Simulation summary

With SCAN+rVV10, we obtain for Ag2MgHgF6 [R-3] a calculated Eg of 1.28 eV. Calculations on MoGa2Al [I4/mmm] with HSE yield a volume of 14.8 Å³ per atom. Calculations on SrLaO4 [Cm] (+2.25% biaxial strain in the (100) plane, other dimensions held) with r²SCAN (remark: doubtful: two programs disagree under PBEsol) yield a shortest O–neighbor distance in the first coordination shell of 1.364 Å. Calculations on TaWInC [P-6m2] with r²SCAN yield a ρph(300 K) in the ab plane of 26.83 μΩ cm, a c-axis resistivity due to electron-phonon scattering at 300 K of 151.3 μΩ cm, an e-ph coupling constant of 0.690 and a 300 K electron mean free path of 3.825 nm. Calculations on DyIrSi3 [I4mm] (-1% uniaxial strain along [100]) with MVS (remark: doubtful: the cells may be in different spin or electronic states, so their differences needn't come from the stated change) yield a density of states N(E) averaged over approximately EF ± 0.2 eV of 0.740 states/eV per atom, a spin polarisation near the Fermi level of -71.13 % and a largest on-site spin moment of 4.872 μB. Measurements on unstrained DyIrSi3 (I4mm) find an ordered moment of 8.7 μB (for Dy, average moment, incommensurate modulated structure, 161Dy Mossbauer). Calculations on ScCd2BiO6 [R3] (on the lattice of ScZn2BiO6) with r²SCAN yield a static εr of 14.6. Calculations on Zr2Pd2AlSb [I-42d] with PET-OMat-S (machine-learned potential) yield an E_form of -0.76 eV/atom. With GGA-PBEsol, we obtain for ruthenium monosilicide [P4/nmm] a volume of 13.0 Å³ per atom. Calculations on ScPb [Cmcm] with HSE yield a wavenumber of the lowest-lying optical phonon at the Brillouin zone centre (negative if imaginary) of 36.23 cm^-1. With vdW-DF-C09, we obtain for LaCuAs [P-6m2] an E_form of -0.90 eV/atom. With r2SCAN+rVV10, we obtain for iron trigallide [P4_2/mnm] a volume of 15.4 Å³ per atom. Experimentally, FeGa3 (P42/mnm) has a volume of 16.12 Å³/atom (diffraction). With GGA-PBEsol, we obtain for ordered Si0.5Sn0.5O2 [P2_1/c] a wavenumber of the lowest-lying optical phonon at the Brillouin zone centre (negative if imaginary) of 137.1 cm^-1, a directionally averaged lattice thermal conductivity κL at 300 K of 12.26 W/(m·K) and an isotropic average of the lattice thermal conductivity tensor at 300 K in the absence of isotopic disorder of 12.51 W/(m·K).